Formula, Space group, Functional, V/N [Å³/atom], observed
hexagonal PbRh, P6/mmm, r2SCAN, 21.1, volume = 20.61 Å³/atom (diffraction)
orthorhombic IrScAs, Pnma, r2SCAN, 16.4, -
Hf3Zr3ReSb2, P-62m, r2SCAN, 21.6, -
trigonal Tm₂KPS₂, P-3m1, r2SCAN, 23.9, -
LiY2Si2, P4/mbm, r2SCAN, 21.6, -
rhombohedral CrAuSeS, R3m, r2SCAN, 20.8, -
rhombohedral ordered ZrBr₀.₅Cl₀.₅, R3m, r²SCAN+rVV10, 23.8, -
tetragonal SrKAs, P4/nmm, r²SCAN+rVV10, 31.4, -